Measurements on ZnTe (P63mc) find a volume of 27.59 Å³/atom (diffraction). PET-MAD-S 1.6 (machine-learned potential) gives wurtzite ZnTe (P63mc) a cell volume per atom of 28.5 Å³/atom.
In experiments on InSb (F-43m), the volume is 33.85 Å³/atom (diffraction). LDA predicts that InSb has a cell volume per atom of 33.2 Å³/atom.